DFT results

Formula	Symmetry	System	Theory	Remark	Result	experiment
O1 Sn1	Pmn2$_{1}$, no. 31	2D sheet, layer count 4	rev-vdW-DF2	-	cleavage energy E$_{cl}$ 0.31 J/m2	-
MoS2	-	Ta substituting for Mo in a sheet, 1 in 12	WC	doubtful	M$_{tot}$ per cell 0.161 Bohr magnetons; highest spin moment of any atom 0.013 Bohr magnetons	-
beta-Li$_{3}$PO$_{4}$	-	-	r2SCAN	-	ΔH$_{f}$ -2.59 eV atom⁻¹	formation enthalpy = -2096 kJ/mol (powder, 298.15 K, evaluated thermochemical data)
Mn(110) slab	Fm$\bar{3}$m, no. 225	16.1-Å-thick slab	PBE	doubtful	γ$_{surf}$ 2.96 J/m2	-
In6Ga6As2PSb9	P1	-	PET-MAD-S 1.6+D3(BJ) (machine-learned potential)	-	bulk modulus B 50 GPa	-
Cu1 Ga1 S2	R$\bar{3}$m, no. 166	neutral vacancy on the Cu sublattice (V$_{Cu}$), 28-atom supercell, referenced to the pure elements	r2SCAN	-	defect formation energy -0.06 eV	-
S2 Se2 Sn1 W1	P3m1, no. 156	neutral vacancy on the S sublattice (V$_{S}$) (next to 3 W), periodic cell with 24 atoms	PBE	-	electronic DOS in a window of about ±0.4 eV centered on the Fermi energy 0.352 states/eV per atom	-
TaNb2N3	Amm2	(010) surface, 7.4 Å film	PET-OMat-S (machine-learned potential)	-	γ$_{surf}$ 2.71 J/m2	-
Ge1 O4 Ti1	Cmmm, no. 65	-	HSE06	-	theoretical bandgap energy 2.86 eV	-
Cr1 O6 Sr2 V1	Fm$\bar{3}$m, no. 225	neutral vacancy on the Cr sublattice (v$_{Cr}$), periodic cell with 40 atoms	PBE	-	average outward displacement of the defect's nearest neighbors 0.185 angstrom; largest displacement of a host atom 0.265 angstrom	-
Ca2 H6 Os1(111) slab	Fm$\bar{3}$m, no. 225	4.1-Å-thick slab	PET-MAD-S 1.6 (machine-learned potential)	-	γ$_{surf}$ 0.62 J/m2	-
N3 Nb1 Ta1 V1	P3m1, no. 156	neutral Nb-on-vanadium antisite defect (Nb$_{V}$), periodic cell with 24 atoms	PBEsol	-	electronic DOS in a window of about ±0.4 eV centered on the Fermi energy 0.139 states/eV per atom	-
Al1 Ga1 O3	-	2D sheet	AM05	doubtful	EA 6.91 eV	-
La2SSe2	P-6m2	(11-20) surface, 4.6 Å film	PBEsol	doubtful: it includes the strain energy of another functional's geometry	γ$_{surf}$ 0.51 J/m2	-
wurtzite SiC	-	-	PBEsol	-	theoretical minimum direct band gap 3.983 eV	SiC (3C, F-43m): smallest direct gap = 6.0 eV (298 K)
2H delafossite AgCoO$_{2}$(11$\bar{2}$0) slab	-	4.3-Å-thick slab	HSEsol	-	ionization energy 5.72 eV	-
Cd1 Mg2 O5 Zn2	Cm, no. 8	neutral Cd-on-Zn antisite defect (Cd$_{Zn}$) (site 1 of 2), 30-atom supercell, referenced to the pure elements	LDA	doubtful: it includes the strain energy of another functional's geometry	defect formation energy 1.04 eV	-
MnPt2Ni9	P2/m	-	PBEsol	-	electronic DOS in a window of about ±0.4 eV centered on the Fermi energy 1.373 states/eV per atom; near-E$_{F}$ spin polarization -33.84 %; highest spin moment of any atom 3.081 Bohr magnetons	-
zinc-blende GaBi(110) slab	F$\bar{4}$3m, no. 216	11.4-Å-thick slab	PBE+D3(BJ)	doubtful	electronic DOS in a window of about ±0.2 eV centered on the Fermi energy 0.056 states/eV per atom	-
vacancy-ordered double perovskite Cs$_{2}$TeCl$_{6}$(111) slab	-	6.0-Å-thick slab	HSE06@PBE	-	theoretical bandgap energy 3.58 eV	bulk Cs2TeCl6 (Fm-3m): optical gap = 2.51 eV (powder, optical absorption edge)
ilmenite-type MgGeO$_{3}$(11$\bar{2}$0) slab	-	9.8-Å-thick slab	MACE-MPA-0 (machine-learned potential)	-	γ$_{surf}$ 1.30 J/m2	-
Hf1 S8 Sn1 Ti2	C222, no. 21	-	PET-OMAD-S (machine-learned potential)	-	ΔH$_{f}$ -1.00 eV atom⁻¹	-
As1 Ga3 P2(100) slab	I$\bar{4}$m2, no. 119	7.8-Å-thick slab	PBE	doubtful: it includes the strain energy of another functional's geometry	γ$_{surf}$ 0.69 J/m2	-
In2 S1 Se1	P$\bar{3}$m1, no. 164	2D sheet, layer count 3	HSE06	doubtful	ionization energy 6.06 eV	-